DFT results

Task: estimate the r²SCAN+rVV10 result for BSeF (space group Amm2).
Answer: formation enthalpy -1.3 eV per atom

Task: estimate the r²SCAN result for D0c Pt3Al.
Answer: formation enthalpy -0.7 eV per atom
Experimentally, Pt3Al (P4/mbm) has a formation enthalpy of -280 kJ/mol, or -0.7255 eV/atom (quoted from the de Boer 1988 and Pretorius 1991 compilations).

Q: What does HSE06 give for MgZn3O4 (space group P3m1)?
A: The formation enthalpy is -1.8 eV per atom.

Q: What does HSE06 give for GaP?
A: The formation enthalpy is -0.5 eV per atom.
In the lab, GaP (F-43m) shows a formation enthalpy of -100 kJ/mol (298 K, thermochemical tables).

Q: What does r²SCAN give for ThMn3Al2 (space group Cmmm)?
A: The formation enthalpy is -0.3 eV per atom.

Task: estimate the r²SCAN result for NaOsAlH6 (space group R3).
Answer: formation enthalpy -0.2 eV per atom

Q: What does GGA-PBEsol give for Li2HgBr4 (space group Pmn21)?
A: The formation enthalpy is -1.1 eV per atom.

Task: estimate the r²SCAN+rVV10 result for Ca2NbN3 (space group Cmc2_1).
Answer: formation enthalpy -1.4 eV per atom

Task: estimate the r²SCAN+rVV10 result for NaGeNSe (space group Pca2_1).
Answer: formation enthalpy -0.7 eV per atom

Task: estimate the r²SCAN result for TaVC2 (space group R-3m).
Answer: formation enthalpy -0.6 eV per atom

Task: estimate the HSE06 result for Na4TiS4 (space group I-42m).
Answer: formation enthalpy -1.3 eV per atom

Task: estimate the r²SCAN+rVV10 result for Mg3ZrHg5 (space group P4/mmm).
Answer: formation enthalpy -0.2 eV per atom